Calculated properties

| crystal | symmetry | case | functional | formation energy [eV per atom] | experimental value |
|---|---|---|---|---|---|
| Ta2Cu | No. 139 | - | r2SCAN meta-GGA | 0.2 | - |
| Zr6Pb2O | No. 128 | - | r2SCAN meta-GGA | -0.8 | - |
| pyrochlore yttrium ruthenate | - | - | r2SCAN meta-GGA | -2.5 | - |
| Ag16Ga8AlB7Se32 | I-4 | - | HSE06 hybrid DFT | -0.4 | - |
| D03 Fe3Ga | Fm-3m | - | r2SCAN meta-GGA | -0.1 | - |
| TiZn4 | No. 166 | - | r2SCAN meta-GGA | -0.1 | - |
| Zr4AuIn3 | No. 123 | - | r2SCAN meta-GGA | -0.5 | - |
| Sb4As3 | R-3m | - | r²SCAN+rVV10 | 0.0 | - |
| Zr4Ir2N | Fd-3m | - | r2SCAN meta-GGA | -1.2 | - |
| Ca8Ta11VO38 | No. 3 | no spin | r²SCANh | -3.2 | - |
| wurtzite MgS | P63mc | - | HSE06+D3 | -1.6 | MgS (Fm-3m): formation enthalpy = -345 kJ/mol (298 K, thermochemical tables) |
| yttria | No. 148 | - | HSE06 hybrid DFT | -3.7 | Y2O3 (C-type, Ia-3): formation enthalpy = -1905 kJ/mol |